DFT results

formula; space group; system; functional; calculated band-gap energy [eV]; observed
WMoSe4; Pmmn; +1% uniaxial strain along [010], other dimensions held; DFT (LDA); 0.79; Mo0.5W0.5Se2 (monolayer, P63/mmc): optical gap = 1.57 eV (monolayer, 300 K, photoluminescence)